crystal & symmetry & system & functional & remark & result & experiment \\
\hline
Ag4Ga4Se7S & P1 & - & DFT-r2SCAN & - & heat of formation -0.55 eV per atom & - \\
Ta2RuCo2Ni3 & Amm2 & - & DFT-r2SCAN & - & bulk modulus 241 GPa & - \\
luzonite-type Al$_{0.25}$Ga$_{0.75}$As & - & - & GFN1-xTB (tight binding) & - & volume 23.4 Å^3/atom & - \\
CsMnTe$_2$ & P-1 & neutral Li interstitial, 32-atom supercell & DFT (LDA) & doubtful & net magnetic moment of the simulation cell (spin only) 0.329 μ_B; largest atomic spin magnetic moment 4.117 μ_B & - \\
ordered Hf$_{0.5}$Ti$_{0.5}$S$_2$ & P2$_1$ & - & HSE12 & - & calculated E$_g$ (direct) 1.752 eV & - \\
InCoF$_6$ & R-3 & Pb at the In position, 1/4 substitution & DFT (LDA) & - & DOS within ~0.4 eV of E$_F$ 0.558 states/eV per atom; spin polarization around the Fermi energy -75.94 %; net magnetic moment of the simulation cell (spin only) 14.98 μ_B; largest atomic spin magnetic moment 3.018 μ_B & - \\
Al & - & thin (0001)-oriented layer, with a thickness of about 14 Å & PBEsol+SOC & doubtful & DOS within ~0.2 eV of E$_F$ 0.431 states/eV per atom & - \\
EuHgGeSe$_4$ & Ama2 & - & SCAN0 & - & calculated widest DOS gap near the Fermi level E$_F$ 2.005 eV; calculated E$_{LUMO}$ − E$_{HOMO}$ 2.005 eV; largest atomic spin magnetic moment 6.714 μ_B & band gap 1.97 eV (UV-vis-NIR diffuse reflectance) \\
TiRhAs & P31m & - & DFT-PBEsol & - & DOS within ~0.4 eV of E$_F$ 0.727 states/eV per atom & - \\
Fe$_2$Ir$_5$Ni$_2$ & C2/m & - & DFT-PBEsol & not the ground state & bulk modulus 283 GPa & - \\
Nb$_3$S & C2 & Zr at the Nb position (4-fold site), 1/24 substitution & r2SCAN+SOC & - & DOS within ~0.4 eV of E$_F$ 0.608 states/eV per atom & - \\
In$_4$AsNSb$_2$ & Pm & - & WC & doubtful: it includes the strain energy of another functional's geometry & heat of formation 0.06 eV per atom & - \\
NiAu & - & thin (001)-oriented layer, thickness ≈ 14 Å, Pd substituted for the outermost Au & DFT-PBEsol & - & vacuum work function 4.93 eV & - \\
NbSe$_2$ & Cm & - & rVV10 & - & DOS within ~0.4 eV of E$_F$ 0.760 states/eV per atom & - \\
In5GaP4Sb2 & Cm & Mg substituting for In (site 2 of 5), 1 in 15 & DFT-r2SCAN & - & ΔE$_{sub}$ -0.10 eV & - \\
CuSiO$_3$ & Pmma & - & HSE06+D3(BJ) & not the ground state & largest atomic spin magnetic moment 0.752 μ_B & - \\
RuSn & Pm-3m & (110) slab, 9.0 Å thick & DFT-HSE06 & doubtful: it includes the strain energy of another functional's geometry & E$_{surf}$ 1.24 J/m2 & - \\
CaLa4Te5 & I4/m & - & HSE12 & - & DOS within ~0.4 eV of E$_F$ 0.429 states/eV per atom & - \\
HgTlInPbBr$_4$ & Cm & - & DFT-PBEsol & - & electron effective mass m* 0.31 m₀ & - \\
CsRb$_2$Ag$_3$Bi$_2$ & R-3m & Hg at the Ag position, 1/12 substitution & vdW-DF-cx & doubtful: it includes the strain energy of another functional's geometry & ΔE$_{sub}$ 0.10 eV & - \\
IrRh$_6$Co$_7$ & P3m1 & - & optB86b-vdW & - & DOS within ~0.4 eV of E$_F$ 1.312 states/eV per atom; spin polarization around the Fermi energy -7.06 %; largest atomic spin magnetic moment 1.767 μ_B & - \\
KGaPH & P3m1 & - & vdW-DF-cx & - & calculated widest DOS gap near the Fermi level E$_F$ 1.891 eV; calculated E$_{LUMO}$ − E$_{HOMO}$ 1.891 eV & - \\
Hf$_2$ZnN & R-3m & (11-20) slab, 6.4 Å thick & DFT-r2SCAN & - & vacuum work function 3.28 eV & - \\
Cr3Si-type Ti$_3$Pt & - & Lu at the Pt position, 1/8 substitution & DFT-PBEsol & - & ΔE$_{sub}$ 4.31 eV & - \\
MgIrZn & I4mm & - & PET-OMAD-S (machine-learned potential) & - & volume 14.7 Å^3/atom & - \\
Pt2Au13 & P-1 & neutral Pt vacancy, 30-atom cell & DFT-r2SCAN & - & DOS within ~0.4 eV of E$_F$ 0.290 states/eV per atom & - \\
Ca3TeO6 & P21/c & Pb substituting for Ca (6-fold site), 1 in 12 & DFT-HSE06 & - & lattice constant a 5.590 angstrom; b lattice parameter 5.860 angstrom; unit cell dimension c 9.807 angstrom; average distance from the dopant site to its 6 nearest neighbors 2.458 angstrom; relative change in volume per atom 2.197 % & - \\
Ga$_2$Al$_4$As$_5$Sb & Cm & Si at the As position (site 2 of 5), 1/15 substitution & DFT-HSE06 & doubtful: it includes the strain energy of another functional's geometry & ΔE$_{sub}$ 2.26 eV & - \\
ordered Sn$_{0.0625}$Ge$_{0.375}$Si$_{0.5625}$ & Pm & Pb at the Si position (site 1 of 9), 1/18 substitution & WC & doubtful: it includes the strain energy of another functional's geometry & ΔE$_{sub}$ 0.98 eV & - \\
YScAgCu & P4mm & - & DFT (LDA) & - & DOS within ~0.4 eV of E$_F$ 0.868 states/eV per atom & - \\
Ba$_3$NiO$_4$ & R-3c & Se at the O position (next to 6 Ba), 1/16 substitution & DFT-PBEsol & - & net magnetic moment of the simulation cell (spin only) 8 μ_B; largest atomic spin magnetic moment 1.248 μ_B & - \\
gamma-TiAl & P4/mmm & Ge substituting for Al, 1 in 16 & r2SCAN+rVV10 & - & DOS within ~0.4 eV of E$_F$ 0.779 states/eV per atom & - \\